monoclinic In₃Ga₃AsP₅ in Pm; r²SCAN; longitudinal wave speed c_L in a polycrystal: 4.985 km/s; v_t (polycrystal): 2.656 km/s; Θ_D (elastic): 304.2 K
orthorhombic Mg₂HgHf₃Ti₃Ag₃ in Cmm2; PBEsol; longitudinal wave speed c_L in a polycrystal: 4.101 km/s; v_t (polycrystal): 2.177 km/s; Θ_D (elastic): 273.1 K
orthorhombic intermetallic Mg₂CdY₃Cu₃ in Amm2; PBEsol; longitudinal wave speed c_L in a polycrystal: 4.359 km/s; v_t (polycrystal): 2.196 km/s; Θ_D (elastic): 268.3 K
triclinic Cu₂MoWO₇ (copper molybdenum tungsten oxide) in P-1; PBEsol; longitudinal wave speed c_L in a polycrystal: 4.092 km/s; v_t (polycrystal): 1.947 km/s; Θ_D (elastic): 284.7 K
orthorhombic Al₃GaSb₂As₂ in Cmm2; PET-MAD-S 1.6 (machine-learned potential); longitudinal wave speed c_L in a polycrystal: 4.854 km/s; v_t (polycrystal): 2.768 km/s; Θ_D (elastic): 309.0 K
Cs2MnI6 in Fm-3m; PET-OMat-S (machine-learned potential); longitudinal wave speed c_L in a polycrystal: 1.492 km/s; v_t (polycrystal): 0.810 km/s; Θ_D (elastic): 75.80 K
cubic PtBiS (platinum bismuth sulfide) in P2₁3; PET-MAD-S 1.6 (machine-learned potential); longitudinal wave speed c_L in a polycrystal: 3.513 km/s; v_t (polycrystal): 1.714 km/s; Θ_D (elastic): 206.3 K
cubic VMn₂As (vanadium manganese arsenide) in Fm-3m; PET-OMat-S (machine-learned potential); longitudinal wave speed c_L in a polycrystal: 6.423 km/s; v_t (polycrystal): 3.234 km/s; Θ_D (elastic): 475.0 K
Ti2Pt6Cu3Ag in Cm; PBEsol; longitudinal wave speed c_L in a polycrystal: 4.729 km/s; v_t (polycrystal): 2.410 km/s; Θ_D (elastic): 332.3 K
cubic Hf₆Al₂N (hafnium aluminum nitride) in Fm-3m; PET-OMat-S (machine-learned potential); longitudinal wave speed c_L in a polycrystal: 4.279 km/s; v_t (polycrystal): 2.220 km/s; Θ_D (elastic): 279.1 K
Y4SnSiS2 in I-4m2; HSE06; longitudinal wave speed c_L in a polycrystal: 5.351 km/s; v_t (polycrystal): 3.181 km/s; Θ_D (elastic): 361.1 K
cubic SrTiO₃; LDA; longitudinal wave speed c_L in a polycrystal: 8.333 km/s; v_t (polycrystal): 4.854 km/s; Θ_D (elastic): 709.6 K [experiment: longitudinal speed of sound 8.03 km/s (perovskite, isotropic aggregate), transverse speed of sound 4.77 km/s (perovskite, isotropic aggregate), Debye temperature 433 K (oxygen-deficient, n-type)]
monoclinic BaSrIr₂Rh₄In₈ in P2/m; PBEsol; longitudinal wave speed c_L in a polycrystal: 3.769 km/s; v_t (polycrystal): 2.118 km/s; Θ_D (elastic): 252.2 K
cubic CuSnSb (copper tin antimonide) in F-43m; PBEsol; longitudinal wave speed c_L in a polycrystal: 3.960 km/s; v_t (polycrystal): 2.071 km/s; Θ_D (elastic): 244.6 K
cubic intermetallic MgYPdAu in F-43m; PET-OMAD-S (machine-learned potential); longitudinal wave speed c_L in a polycrystal: 3.640 km/s; v_t (polycrystal): 1.513 km/s; Θ_D (elastic): 190.3 K
tetragonal Zn₄P₂BrCl in I-4; PBEsol; longitudinal wave speed c_L in a polycrystal: 4.216 km/s; v_t (polycrystal): 2.107 km/s; Θ_D (elastic): 250.7 K
cubic intermetallic Nb₃Mo₁₃ in Pm-3m; MACE-MPA-0 (machine-learned potential); longitudinal wave speed c_L in a polycrystal: 6.707 km/s; v_t (polycrystal): 3.279 km/s; Θ_D (elastic): 434.0 K
antiperovskite Ti₃TlC; MACE-MPA-0 (machine-learned potential); longitudinal wave speed c_L in a polycrystal: 5.454 km/s; v_t (polycrystal): 3.166 km/s; Θ_D (elastic): 422.6 K
monoclinic In₂Al₃As₅ (indium aluminum arsenide) in Cm; PBEsol; longitudinal wave speed c_L in a polycrystal: 4.901 km/s; v_t (polycrystal): 2.712 km/s; Θ_D (elastic): 308.5 K
Ta10W8CoRu in I4/mmm; PBEsol; longitudinal wave speed c_L in a polycrystal: 4.655 km/s; v_t (polycrystal): 2.253 km/s; Θ_D (elastic): 298.1 K
tetragonal La₄AlInO (lanthanum aluminum indium oxide) in I4mm; PBEsol; longitudinal wave speed c_L in a polycrystal: 3.571 km/s; v_t (polycrystal): 1.614 km/s; Θ_D (elastic): 178.3 K
orthorhombic intermetallic LaCoNiGa₅ in Imm2; PBEsol; longitudinal wave speed c_L in a polycrystal: 4.746 km/s; v_t (polycrystal): 2.633 km/s; Θ_D (elastic): 343.1 K
monoclinic KRhSeS in C2/m; PBEsol; longitudinal wave speed c_L in a polycrystal: 4.653 km/s; v_t (polycrystal): 2.578 km/s; Θ_D (elastic): 309.6 K
monoclinic Y₂Ru₄BCP₂ in C2/m; PBEsol; longitudinal wave speed c_L in a polycrystal: 6.399 km/s; v_t (polycrystal): 3.263 km/s; Θ_D (elastic): 446.5 K
monoclinic intermetallic BaMn₂Bi₂ in P2₁/m; PBEsol (remark: not the ground state); longitudinal wave speed c_L in a polycrystal: 2.973 km/s; v_t (polycrystal): 1.673 km/s; Θ_D (elastic): 185.4 K [experiment: BaMn2Bi2 (ThCr2Si2-type tetragonal, I4/mmm): Debye temperature 165 K (single crystal, calorimetric, relaxation calorimetry)]
tetragonal ZnAlGaSiAs₄ in I-4; LDA; longitudinal wave speed c_L in a polycrystal: 5.394 km/s; v_t (polycrystal): 3.108 km/s; Θ_D (elastic): 369.2 K
cubic intermetallic ZrIrNiAl in F-43m; PET-OMat-S (machine-learned potential); longitudinal wave speed c_L in a polycrystal: 4.652 km/s; v_t (polycrystal): 1.683 km/s; Θ_D (elastic): 229.0 K
cubic Rb₂MgCdF₆ (rubidium magnesium cadmium fluoride) in Fm-3m; SevenNet-l3i5 (machine-learned potential); longitudinal wave speed c_L in a polycrystal: 4.829 km/s; v_t (polycrystal): 2.653 km/s; Θ_D (elastic): 350.1 K
Zn2Cd2SSe2Te in Amm2; PBEsol; longitudinal wave speed c_L in a polycrystal: 3.903 km/s; v_t (polycrystal): 1.930 km/s; Θ_D (elastic): 218.5 K
cubic Mo₃Zn₂N (molybdenum zinc nitride) in P4₁32; SevenNet-0+D3(BJ) (machine-learned potential); longitudinal wave speed c_L in a polycrystal: 6.324 km/s; v_t (polycrystal): 2.725 km/s; Θ_D (elastic): 392.0 K
monoclinic Sc₆Zn₂CS in C2/m; PBEsol; longitudinal wave speed c_L in a polycrystal: 5.950 km/s; v_t (polycrystal): 3.317 km/s; Θ_D (elastic): 416.3 K
cubic intermetallic BaPdSn in P2₁3; SevenNet-0 (machine-learned potential); longitudinal wave speed c_L in a polycrystal: 2.657 km/s; v_t (polycrystal): 0.846 km/s; Θ_D (elastic): 90.91 K